| Formula | Space group | Case | Theory | Volume [Å³/atom] | measured |
|---|---|---|---|---|---|
| Hf3Cu2Ag | Cmm2, No. 35 | - | PET-MAD-S 1.6 (machine-learned potential) | 17.6 | - |
| γ-TiCu | - | +1.5% biaxial strain in the (110) plane | HSE06 hybrid DFT | 14.5 | unstrained TiCu (P4/nmm): volume = 14.22 Å³/atom (diffraction) |